Calculated properties

InAuZr2 [#139] was studied in DFT-r2SCAN, where its CIELAB lightness L* equals 71, its CIE 1976 a* coordinate equals 2, its b* value equals -2 and its chroma in the CIE L*a*b* colour space equals 3.

Pd7Mg12Sr2 [#174] was studied in DFT-r2SCAN, where its Sr 4d contribution to N(EF) in states per eV per Sr atom equals 0.51 and its Pd 4d contribution to N(EF) in states per eV per Pd atom equals 0.086.

indium titanate (In2TiO5) [#62] was studied in DFT-r2SCAN, where its mh* (∥ a) equals 3.4 m0, its hole mass along the b-axis equals 4.5 m0 and its hole effective mass along the c axis equals 18 m0.

Al5RhY [#123] was studied in DFT-r2SCAN, where its ratio of absorption cross-section to particle volume for a small sphere suspended in water at wavelengths of 400 to 700 nm equals 15 μm²/μm³ and its ratio of absorption cross-section to particle volume for a small sphere suspended in water at wavelengths of 700 to 1350 nm equals 6.3 μm²/μm³.

Within DFT-r2SCAN, Zr3HfSc4 [#31] is found to have a resistivity–mean free path product along the worst axis of 20.8 ×10⁻¹⁶ Ω m².

Within DFT-r2SCAN, Ti4Ir2O [Fd-3m] (remark: metallic, and in good metals electrons carry most of the heat) is found to have a Pugh's ratio B/G of 2.40, a longitudinal elastic wave velocity (vl) of 5.86 km s⁻¹, a transverse sound velocity of 3.03 km s⁻¹, a mean sound velocity vm of 3.39 km s⁻¹, a Debye temperature θD of 419 K and a κph,min of 1.1 W/m-K. Experiment gives it a Debye temperature of 372 K (eta-carbide type, ceramic, calorimetric, heat capacity).

Within r2SCAN+rVV10, C13H7CdNO5 [#2] is found to have an elastic stiffness C24 of -25.1 GPa, an elastic stiffness C25 of 18.3 GPa, an elastic stiffness C26 of -18.8 GPa, an elastic stiffness C34 of -23.0 GPa, an elastic stiffness C35 of 11.4 GPa and an elastic stiffness C36 of -17.2 GPa.

Within r2SCAN+rVV10, YLa2Sb3 [#71] is found to have a density of electronic states at εF of 0.094 per eV per atom.

SnScSr [#129] was studied in DFT-r2SCAN, where its electric field gradient (EFG) Vzz at strontium nuclei equals -0.95 ×10²¹ V/m², its strontium electric field gradient (EFG) asymmetry parameter equals 0.00, its Sr NQCC (absolute value) equals 7.03 MHz, its frequency of the uppermost Sr NQR line equals 1.17 MHz, its electric field gradient (EFG) Vzz at scandium nuclei equals 0.96 ×10²¹ V/m² and its scandium electric field gradient (EFG) asymmetry parameter equals 0.00.

Ti4AsN3 [#194] was studied in DFT-r2SCAN, where its Ti 3d contribution to N(EF) in states per eV per Ti atom equals 0.54, its As 4s contribution to N(EF) in states per eV per As atom equals 0.015, its As 4p contribution to N(EF) in states per eV per As atom equals 0.098 and its N 2p contribution to N(EF) in states per eV per N atom equals 0.058.

Within DFT-r2SCAN, TiHfSc2P4 [#10] is found to have an elastic stiffness C44 of 101 GPa, an elastic stiffness C55 of 100 GPa, an elastic stiffness C66 of 81.0 GPa, an elastic stiffness C15 of -29.5 GPa, an elastic stiffness C25 of 29.4 GPa and an elastic stiffness C35 of 0.0 GPa.

Ti3GeO8 [#21] was studied in GW (G0W0 from r2SCAN), where its computed VBM–CBM gap equals 4.19 eV.

Within DFT-r2SCAN, PdHg2KF8 [#2] is found to have a ⟨V_Bader⟩(K) of 18.3 Å^3, a ⟨V_Bader⟩(Hg) of 19.8 Å^3, a ⟨V_Bader⟩(Pd) of 12.6 Å^3 and a ⟨V_Bader⟩(F) of 14.0 Å^3.

Within r2SCAN+rVV10, AgZn2AlTe4 [I-42m] is found to have a ΔE(VB1–VB2) of 0.00 eV.

Within r2SCAN+rVV10, La2AgSe [Cmcm] is found to have an occupation n_5d per La atom of 2.2, an occupied La 5d band centre relative to EF of -2.26 eV, an occupation n_4f per La atom of 0.1, an occupied La 4f band centre relative to EF of -2.18 eV, an occupation n_4d per Ag atom of 9.7 and an occupied Ag 4d band centre relative to EF of -5.24 eV.

Within DFT-r2SCAN, PdSrGeO5 [#15] is found to have an average Bader charge of Sr of 1.66 e, an average Bader charge of Pd of 1.56 e, an average Bader charge of Ge of 2.42 e and an average Bader charge of O of -1.13 e.